Calculated properties

PbCl4 [R-3m] by PBE → mass density 2.96 g/cm3, formation energy with respect to competing phases -5 meV atom⁻¹, cohesion energy 2.46 eV atom⁻¹
LuBrF2 [P-3m1] by PBE0 → computed smallest direct gap 6.16 eV, mass density 6.57 g/cm3, formation energy with respect to competing phases 109 meV atom⁻¹
CaCO3 [P6322] by optB86b-vdW → enthalpy of formation -2.4 eV atom⁻¹; vs experimental value: CaCO3 (R-3c): formation enthalpy -1206.9 kJ/mol (298 K)
Na2TeI6 [P-31m] by r²SCAN+rVV10 → enthalpy of formation -0.7 eV atom⁻¹
KMnHO [Cc] by r²SCAN+rVV10 → mass density 3.04 g/cm3, cohesion energy 3.49 eV atom⁻¹
antiperovskite Fe3SnN [Pm-3m] by PBE → max. atomic moment 1.64 μB, μ_0M 1.02 T, absolute spin polarisation at the Fermi level 60 %, E(lowest non-FM order) − E(FM) 2 meV per magnetic atom
Li3Ga14 [R3m] by r2SCAN → bulk elastic modulus 53 GPa
ReOsB4 [Pmma] by PBE → mass density 12.75 g/cm3, formation energy with respect to competing phases -31 meV atom⁻¹, cohesion energy 7.23 eV atom⁻¹, N(E_F) 0.14 per eV per atom
YOBr [R-3m] by r2SCAN → computed VBM–CBM gap 4.1 eV
strontianite (SrCO3) [Pnma] by HSE06 → volume per atom 13 Å³ per atom; vs experimental value: volume 12.84 Å³/atom (diffraction)
spinel Lu2CdSe4 by r²SCAN+rVV10 → enthalpy of formation -1.7 eV atom⁻¹
K2TcO3 [C2/m] by r2SCAN → magnetic moment 0.0 μB/atom